DFT (r2SCAN) run on Ti12Rh8Au5 (I4/mmm), (001) surface finished: electron work function = 4.15 eV
DFT (r2SCAN) run on Pt2Nb7N6 (R3m) finished: density = 10.40 g/cm3, energy relative to competing phases = 125 meV/atom, atomization energy per atom = 6.76 eV per atom, N(EF) = 0.33 per eV per atom
DFT (r2SCAN) run on Cs2PbTe2 (cesium lead telluride) (Ibam, #72) finished: density = 4.69 g/cm3, energy relative to competing phases = 5 meV/atom, atomization energy per atom = 2.72 eV per atom
DFT (r2SCAN) run on RbNdS2 (rubidium neodymium sulfide) (R-3m, #166) finished: density = 4.13 g/cm3
r2SCAN+rVV10 run on BaKO6PdTa(010) surface (Pnnm, #58) finished: surface energy γ = 1.53 J/m²
HSEsol run on RhNbO4 (rhodium niobium oxide) (Pna21, #33) finished: total magnetic moment per atom = 0.00 μ_B/atom
DFT (r2SCAN) run on Lu4N17Na2PSi8 (Cm, #8) finished: high-frequency dielectric constant ε∞ (r2SCAN) = 4.41
r2SCAN+rVV10 run on Ag2In2STe3 (C2, #5), neutral Te-site vacancy (V_Te), Te-rich limit finished: defect formation energy = 2.02 eV
r2SCAN+rVV10 run on B6O18PbSr6Zr (R-3, #148) finished: density = 4.69 g/cm3, energy relative to competing phases = 13 meV/atom, atomization energy per atom = 6.45 eV per atom
DFT (r2SCAN) run on Fe-Os-Al compound FeOsAl4 (I41/amd, #141), (001) slab, spin polarization neglected finished: surface energy γ = 1.89 J/m²
r2SCAN+U run on Rb3Mo2O8 (rubidium molybdenum oxide) (C2/c, #15) finished: density = 3.75 g/cm3, energy relative to competing phases = 75 meV/atom
r2SCAN+rVV10 run on BaGaSbO (P63mc) finished: shear modulus G = 29 GPa, Young's modulus = 73 GPa
r2SCAN+rVV10 run on As2Te3 (Pnma, #62) finished: B0 = 24 GPa; vs experiment: As2Te3 (C2/m): bulk modulus = 24 GPa (powder, high-pressure X-ray diffraction)
DFT (r2SCAN) run on Ti2TaAu2B4 (titanium tantalum gold boride) (P-3m1, #164) finished: total magnetic moment per atom = 0.00 μ_B/atom
r2SCAN+rVV10 run on NaSr2Mg2O2F5 (I4/mmm) finished: mean atomic volume = 12.7 Å3/atom
DFT (r2SCAN) run on Ba4Ga8Ge15 (barium gallium germanide) (I-42m, #121), (001) slab finished: E_vac − E_VBM = 3.59 eV
DFT (r2SCAN) run on CaFe2O4-type BaLa2O4(100) surface finished: surface energy γ = 0.79 J/m²
r2SCAN+rVV10 run on Co2Ga2Rh3Te8 (P-3m1) finished: B0 = 53 GPa
DFT (r2SCAN) run on AsCa4HfS23Sc7Zr4 (P1, #1), neutral S-site vacancy (V_S), S-rich limit finished: defect formation energy = 3.90 eV
hybrid DFT (HSE06) run on Pt-Cu-In compound Pt2CuIn (P4/mmm, #123) finished: enthalpy of formation = -0.51 eV per atom
DFT (r2SCAN) run on Ni-Ga-Al compound Ni3Ga3Al (Ia-3d, #230) finished: enthalpy of formation = -0.47 eV per atom
DFT (r2SCAN) run on Ti2SnN (Pmmn) finished: total magnetic moment per atom = 0.00 μ_B/atom
DFT (r2SCAN) run on C4Hf7MgN4(01-12) surface (R3m, #160) (remark: on the MgHf3C2N2 side of (01−12), nearest to C and Hf) finished: r2SCAN dissociative adsorption energy of CH4 (adjacent fragments) = 0.10 eV
DD-r2SCANH with spin-orbit coupling run on MgSe (magnesium selenide) (Cmmm, #65) finished: computed band gap Eg = 3.25 eV; vs experiment: MgSe (zinc blende, F-43m): band gap = 4.05 eV (300 K)
DFT (r2SCAN) run on MgPt5Ag2 (P2/m) finished: enthalpy of formation = -0.31 eV per atom
DFT (r2SCAN) run on Gd8Ta7ReO32 (gadolinium tantalum rhenium oxide) (C2, #5) (remark: the magnetic order is undecided) finished: maximum atomic magnetic moment μ_max = 6.88 μB, saturation magnetisation μ_0M_s = 0.04 T, ferromagnetic stabilization energy relative to the lowest competing magnetic order = -2 meV per magnetic atom
DFT (r2SCAN) run on ZrZnGe (Pnma) finished: B0 = 123 GPa
r2SCAN+D4 run on SbTe2 (C2/m, #12) finished: B0 = 22 GPa
DFT (r2SCAN) run on Li2Sc2Zr5N8 (P3m1) finished: density = 5.79 g/cm3, energy relative to competing phases = 31 meV/atom, atomization energy per atom = 6.39 eV per atom, N(EF) = 0.18 per eV per atom
a learned potential run on CsLuHf2O6 (cesium lutetium hafnium oxide) (P-31m, #162) finished: energy of the lowest competing structure found in a search relative to this crystal (both relaxed with a machine-learning potential, not DFT) = -16 meV/atom
vdW-DF-cx run on F3O3SeTa (R-3, #148) finished: density = 5.06 g/cm3, energy relative to competing phases = 38 meV/atom
DFT (r2SCAN) run on Ba3Pb2O3 (P4/nmm), (001) surface finished: Ead (intact H2, r2SCAN) = -0.09 eV